Simulation summary

* Pb2SiO4 (Pnma): MACE-MPA-0 (machine-learned potential) volume per atom 16.3 Å3/atom; vs lab value: Pb2SiO4 (C2): volume = 16.01 Å³/atom (diffraction)
* Ta5WPt2 (P-4m2): BEEF-vdW volume per atom 17.3 Å3/atom
* PtSSe (Pm): HSE06+D3 volume per atom 19.7 Å3/atom
* Hf-Zr-Zn-In compound Hf2Zr2Zn2In5 (Pm): GGA-PBEsol volume per atom 20.1 Å3/atom
* TiVGe (titanium vanadium germanide) (P4/nmm): MACE-MPA-0 (machine-learned potential) volume per atom 15.0 Å3/atom
* Ti4SiC2 (Cmcm): PET-OMAD-S (machine-learned potential) volume per atom 12.4 Å3/atom
* YCuSi (yttrium copper silicide) (P6_3/mmc): MACE-MPA-0 (machine-learned potential) volume per atom 18.7 Å3/atom; vs lab value: volume = 18.49 Å³/atom (diffraction)
* Rb2PdH2 (rubidium palladium hydride) (I4/mmm): HSE volume per atom 24.3 Å3/atom